{"formula": "Ge2LaZn2", "sg": "P-3m1, trigonal", "xc": "r2SCAN", "cell volume per atom [Å3/atom]": 22}
{"formula": "Cd2MgPbSSe2Te", "sg": "P1, triclinic", "xc": "PBEsol", "average ε∞": 7.802, "isotropically averaged refractive index n(λ → ∞)": 2.793}
{"formula": "KCuI2", "sg": "I-42d", "xc": "PBEsol", "remark": "doubtful: it relaxed to a cell whose proportions differ from the given one's by over 8%", "cell volume per atom [Å3/atom]": 34}
{"formula": "Hf3TiPd2", "sg": "P4mm", "xc": "r2SCAN", "cell volume per atom [Å3/atom]": 18}
{"formula": "AuHfZn2", "sg": "F-43m, cubic", "xc": "r2SCAN", "average DOS within approximately ±0.2 eV of the Fermi level [states/eV per atom]": 0.308, "mean magnitude of the group velocity on the Fermi surface [10⁵ m/s]": 7.609}
{"formula": "PbGeSi4", "sg": "P3m1", "xc": "PBEsol", "elastic tensor component C33 [GPa]": 131.2, "elastic tensor component C44 [GPa]": 32.42, "Poisson's ratio (Hill)": 0.286, "longitudinal wave speed cL in a polycrystal [km/s]": 4.942, "transverse sound velocity vt of the polycrystalline aggregate [km/s]": 2.705, "θD from the mean sound velocity [K]": 314.9}
{"formula": "Cr2MoV3W2", "sg": "I4mm, tetragonal", "xc": "PBEsol", "average DOS within approximately ±0.4 eV of the Fermi level [states/eV per atom]": 0.675, "G_Hill [GPa]": 100.6, "VRH-averaged elastic modulus E [GPa]": 267.2, "Γ-point frequency of the computational cell's topmost phonon branch [cm⁻¹]": 336.3, "mixing enthalpy with respect to P4mm WMo2Cr and P4mm WV2Cr [meV per atom]": -32.66, "Poisson's ratio (Hill)": 0.328}
{"formula": "AsBi4PSSe3", "sg": "Cm, monoclinic", "xc": "r2SCAN", "ρ [g cm⁻³]": 7.238, "average nearest-neighbor distance [Å]": 2.606, "lattice parameter along the a axis [Å]": 11.08, "lattice parameter b [Å]": 4.112, "cell length c [Å]": 13.21, "angle between the a and c axes of the conventional cell [°]": 112.6}
{"formula": "Bi4KRb3Sr4", "sg": "I4mm, tetragonal", "case": "+3.6% (001) biaxial strain", "xc": "SevenNet-0+D3(BJ) (machine-learned potential)", "remark": "doubtful: it relaxed to a cell whose proportions differ from the given one's by over 8%", "energy difference ΔE with respect to the unstrained lattice [meV per atom]": 9.667, "average in-plane stress (tensile positive) [GPa]": 0.893}
{"formula": "MnAuF6", "sg": "R-3", "xc": "r2SCAN", "remark": "doubtful: the cells may be in different spin or electronic states, so their differences needn't come from the stated change; without LO-TO splitting", "highest phonon wavenumber at q = 0 (without LO–TO splitting) [cm⁻¹]": 557}
{"formula": "NbSe4", "sg": "P4/mcc, tetragonal", "xc": "HSE06", "formation energy [eV/atom]": -0.6}
{"formula": "KTlS3", "sg": "Cmc21", "case": "+2.25% shear strain between [001] and [010]", "xc": "r2SCAN+D4+SOC", "energy difference ΔE with respect to the unstrained lattice [meV per atom]": 0.379, "shear component of the stress tensor [GPa]": 0.205}
{"formula": "KSe3Sn", "sg": "P-1, triclinic", "xc": "LDA", "formation energy [eV/atom]": -0.6}
{"formula": "GeLaRu2Si", "sg": "I4mm, tetragonal", "case": "in the unit cell of LaCo2GeSi", "xc": "HSE12s", "computed E_gap [eV]": 0.0}
{"formula": "Sr4GeSe5", "sg": "I4", "xc": "PBEsol", "cell volume per atom [Å3/atom]": 29}
{"formula": "Hg5Mg2S7", "sg": "R3m, rhombohedral", "case": "+4.5% [0001]/[1-100] shear strain", "xc": "HSE06", "computed E_gap [eV]": 1.0}
{"formula": "Al3GaIn4O12", "sg": "P-1, triclinic", "xc": "r2SCAN+rVV10", "effective mass of electrons [m₀]": 0.27}
{"formula": "GeHgS", "sg": "P3m1, trigonal", "xc": "WC", "computed E_gap [eV]": 0.0}
{"formula": "SiIn", "sg": "Amm2", "xc": "r2SCAN", "remark": "doubtful", "average DOS within approximately ±0.2 eV of the Fermi level [states/eV per atom]": 0.391}
{"formula": "PtTi3", "sg": "Pm-3n, cubic", "case": "pressurized to 3 GPa", "xc": "SevenNet-0 (machine-learned potential)", "cell volume per atom [Å3/atom]": 16, "experiment": "PtTi3 (Pm-3n) at ambient pressure: volume 15.91 Å³/atom (diffraction)"}
{"formula": "BaSrAuAs", "sg": "F-43m", "xc": "WC", "effective mass of electrons [m₀]": 0.13}
{"formula": "S3SnSr", "sg": "Pnma, orthorhombic", "case": "in the unit cell of CaSnS3", "xc": "PBEsol", "lowest ω_opt(Γ) (< 0 if imaginary) [cm⁻¹]": 51.67}
{"formula": "As2CaMgRb2", "sg": "P-4m2, tetragonal", "xc": "HSE06", "computed E_gap [eV]": 1.8}
{"formula": "La6MoO12", "sg": "R-3", "case": "+1.5% biaxial strain in the (10-10) plane", "xc": "r2SCAN", "cell length c [Å]": 10.09, "ρ [g cm⁻³]": 6.029, "average nearest-neighbor distance [Å]": 2.195, "shortest bond length from La to its first coordination sphere [Å]": 2.320, "maximum first-shell bond length around lanthanum [Å]": 2.852, "ε⊥ (normal to the (10-10) plane) [%]": -1.379}